TiRh3 (Pm-3m): calculated and measured properties

Melting point: calculated: GGA-PBEsol 2062 K | expt.: 1750 °C, or 2023 K (Cu3Au type, incongruent, peritectic); 1800 °C, or 2073 K (L1_2, congruent)
Lattice constant a: calculated: HSE 3.802 Å; r2SCAN+D4 3.81 Å; r²SCAN 3.821 Å; r2SCAN+D3 3.802 Å; optB86b-vdW 3.822 Å; r2SCAN0 3.788 Å; r2SCANh 3.807 Å; PBE+D3 3.807 Å; GGA-PBEsol 3.799 Å; DFT-LDA 3.77 Å; MS2 3.809 Å; rev-vdW-DF2 3.825 Å; GGA-PBE 3.847 Å; PBE0 3.803 Å | expt.: 3.823 Å (73 to 80 at% Rh, annealed 1500 C); 3.815 Å (77.5 to 80 at% Rh, annealed 600 to 1630 C); 3.845 Å (annealed at 600 to 900 C)
Volume: calculated: PBE+D3 13.79 Å³/atom; optPBE-vdW 14.34 Å³/atom; MS2 13.82 Å³/atom; MACE-MPA-0 (machine-learned potential) 14.41 Å³/atom; optB88-vdW 14.2 Å³/atom; rVV10 14.59 Å³/atom; DFT-LDA 13.43 Å³/atom; r2SCAN+SOC 13.95 Å³/atom; PBE+SOC 14.21 Å³/atom; r²SCAN 13.94 Å³/atom; HSE06+D3 13.21 Å³/atom; GGA-PBE 14.25 Å³/atom; PBE0 13.75 Å³/atom; HSE 13.74 Å³/atom | expt.: 13.96 Å³/atom (diffraction)